First-principles data

DFT-LDA predicts that HP3-SiS₂ (uniaxially strained by -4.5% along [001]) has a theoretical E_g^dir of 3.176 eV.
PET-OMAD-S (machine-learned potential) gives Sr₂N₂Cl (C2/c, No. 15) a Hill-averaged shear modulus G_H of 25.96 GPa, a Hill Young's modulus E_H of 65.43 GPa, a ν_VRH of 0.260, a longitudinal wave velocity of the polycrystalline aggregate of 4.414 km s⁻¹, a speed of sound (shear waves, polycrystal) of 2.512 km s⁻¹ and a Debye temperature from elastic constants of 310.1 K.
M11 gives ordered In₀.₂₅Al₀.₇₅As (Amm2, No. 38) a theoretical band gap of 5.91 eV.
DFT (PBEsol) predicts that HfZrO4 (Pmn21) has an a-axis lattice constant of 3.306 angstrom, a length of lattice vector b of 5.539 angstrom, a lattice parameter c of 6.463 angstrom, a density of 9.362 g/cm^3 and a mean nearest-neighbour (NN) spacing of 2.138 angstrom.
DFT (PBEsol) gives Hg₃Se₂Te (Pmm2, No. 25) a cell volume per atom of 30.7 Å³ per atom.
hybrid DFT (HSE06) gives Al3Ge (Pm-3m) (remark: doubtful: it includes the strain energy of another functional's geometry) an E_f of 0.13 eV/atom.
DFT-LDA gives HfPtHg (P2₁/m, No. 11) a DOS near E_F (about ±0.4 eV) of 0.455 states/eV per atom.
DFT (PBEsol) gives Hf₂Ni₂GaSb (I4̄2d, No. 122) an incompressibility of 144 GPa.
optB88-vdW predicts that AgTi (P6̄m2, No. 187) has an E_f of 0.02 eV/atom. Experiment gives AgTi (P4/nmm) a formation enthalpy of -3.199 kJ/mol (powder, direct synthesis calorimetry).
OFR2 gives TiSi (P4/mmm) a cell volume per atom of 14.2 Å³ per atom.
DFT (r2SCAN) gives ordered MgPb₂S₁.₅Se₁.₅ (Cm, No. 8) (remark: without LO-TO splitting) a highest optical phonon frequency at Γ of 260 cm-1.
DFT (PBEsol) predicts that La₂HfZrO₇ (Cm, No. 8) has a cell volume per atom of 17.8 Å³ per atom.
spline MEAM (force field) gives BC8 Si (+0.5% biaxial strain parallel to (110)) a lowest Γ-point phonon frequency excluding acoustic modes (imaginary reported as negative) of 245.9 cm-1.
DFT (r2SCAN) gives FrNa₂AsTe₄ (I4̄2m, No. 121) a cell volume per atom of 40.7 Å³ per atom.
WC predicts that ordered ZrNiGe₀.₅Si₀.₅ (P4mm, No. 99) (at the lattice parameters of Nb₂Ni₂GeSi) has a DOS near E_F (about ±0.2 eV) of 0.583 states/eV per atom.
r²SCAN+rVV10 gives YHSe₂ (Pmn2₁, No. 31) a cell volume per atom of 24.2 Å³ per atom.
DFT (r2SCAN) predicts that Mg₂Co₃Ga (R3̄m, No. 166) (biaxially strained by +2% in the (0001) plane, cell otherwise fixed) (remark: without LO-TO splitting) has a highest optical phonon frequency at Γ of 313 cm-1.
hybrid DFT (HSE06) gives Sn₂Ge₃C (P3m1, No. 156) (+1.2% biaxial strain parallel to (101̄0)) a DOS near E_F (about ±0.2 eV) of 0.094 states/eV per atom, an energy relative to the unstrained structure of 3.358 meV/atom and a ⟨σ_∥⟩ (tension positive) of 1.939 GPa.
vdW-DF3-opt1 gives Si2GeSn (P3m1) a theoretical band gap of 0.00 eV.
optB88-vdW gives matlockite-type BiOBr (remark: doubtful: it includes the strain energy of another functional's geometry) an E_f of -1.41 eV/atom. Measurements on it find a formation enthalpy of -297 kJ/mol.
Tersoff (force field) gives GeSi2 (I41/amd) (-2% uniaxial strain along [100]) an energy relative to the unstrained structure of 3.732 meV/atom and a σ_uniaxial (tensile > 0) of -2.832 GPa.
hybrid DFT (HSE06) predicts that Ag₃PS₄ (Pmn2₁, No. 31) (+1% biaxial strain parallel to (001)) has a lowest Γ-point phonon frequency excluding acoustic modes (imaginary reported as negative) of 28.54 cm-1.
vdW-DF3-opt2 gives HfSi (P6₃/mmc, No. 194) (remark: doubtful) a ⟨v_F⟩ of 4.822 10⁵ m/s.
DFT (PBEsol) predicts that HfSn₃S₈ (R3̄m, No. 166) has an E_f of -0.68 eV/atom.
DFT (r2SCAN) gives Ni₄N (Pm3̄m, No. 221) (+2.4% biaxial strain parallel to (001)) (remark: doubtful: the cells may be in different spin or electronic states, so their differences needn't come from the stated change) a net magnetization of 0.43 μ_B/atom.
optB88-vdW gives ZrTa₂Rh₉ (P3̄m1, No. 164) a DOS near E_F (about ±0.4 eV) of 0.703 states/eV per atom.
DFT (r2SCAN) predicts that MnTiF₆ (R3̄, No. 148) (at the lattice parameters of MnNiF₆) has a maximum local spin moment of 4.326 μ_B.
TPSS gives Hf2N2S (Immm) a theoretical band gap of 2.16 eV.
HSE03 gives La₃CuAl₃Si₂ (P6̄2m, No. 189) a cell volume per atom of 22.1 Å³ per atom.
PET-OMat-S (machine-learned potential) gives MgIn₂ZrN₄ (I4̄2m, No. 121) a Hill-averaged shear modulus G_H of 50.19 GPa, a Hill Young's modulus E_H of 132.1 GPa, a stiffness matrix element C11 of 160.5 GPa, a stiffness matrix element C12 of 100.8 GPa, a stiffness matrix element C13 of 98.36 GPa and a stiffness matrix element C33 of 164.4 GPa.
DFT (r2SCAN) gives BaMg3O4 (Cmmm) a m_e* of 0.32 m_0.
MACE-MPA-0 (machine-learned potential) predicts that PdNi₂Ge₄ (R3̄m, No. 166) has a Hill-averaged shear modulus G_H of 39.97 GPa, a Hill Young's modulus E_H of 107.5 GPa, a stiffness matrix element C11 of 147.6 GPa, a stiffness matrix element C12 of 99.52 GPa, a stiffness matrix element C13 of 82.15 GPa and a stiffness matrix element C33 of 228.2 GPa.